Calculated properties

BAlAsN (P3m1) was studied in DFT (LDA), where its volume equals 12 Å³ per atom.
Within DFT-PBEsol, Ga2FeSe4 (#111) (remark: not the ground state) is found to have a volume of 23 Å³ per atom.
AlGaP2 (#115) was studied in DFT (LDA), where its volume equals 20 Å³ per atom.
Ni2Pd2GeSi3 (#6) (+1% isotropic strain within the (001) plane) was studied in DFT-PBEsol, where its volume equals 14 Å³ per atom.
Cd2SSe (Cm) (Cm order with 44% unlike pairs) was studied in DFT (r2SCAN), where its volume equals 27 Å³ per atom.
Al5CuNiPt2 (#156) (at p = 3 GPa) was studied in DFT-PBEsol, where its volume equals 16 Å³ per atom.
AlGaNSb (#156) was studied in PET-OMAD-S (machine-learned potential), where its volume equals 18 Å³ per atom.
When BaTiO3 (Pm-3m) at ambient pressure is measured, the volume is 13.61 Å³/atom (diffraction). cubic BaTiO3 (Pm-3m) (at 1.5 GPa) was studied in DFT-PBEsol, where its volume equals 13 Å³ per atom.
As measured, unstrained TiS2 (P-3m1) has a volume of 18.96 Å³/atom (diffraction). titanium(IV) sulfide (#164) (+3% isotropic strain within the (0001) plane) was studied in r2SCAN+rVV10, where its volume equals 20 Å³ per atom.
Al5ScN6 (#156) was studied in PET-OMat-S (machine-learned potential), where its volume equals 11 Å³ per atom.
L11 NiCu was studied in SevenNet-0 (machine-learned potential), where its volume equals 11 Å³ per atom.
InSc3N4 (#166) (+1.5% uniaxial deformation along [1-100]) was studied in CHGNet 0.3.0 (machine-learned potential), where its volume equals 12 Å³ per atom.
Within DFT (r2SCAN), Zr2ScKO6 (#25) is found to have a volume of 14 Å³ per atom.
In the lab, KI (Fm-3m) shows a volume of 43.78 Å³/atom (diffraction). KI (Fm-3m) was studied in DFT (LDA), where its volume equals 39 Å³ per atom.
SiSn (#160) was studied in DFT-PBE, where its volume equals 28 Å³ per atom.
Within SevenNet-0 (machine-learned potential), GeSi9 (R3m) (+1% uniaxial strain along [1-100]) is found to have a volume of 21 Å³ per atom.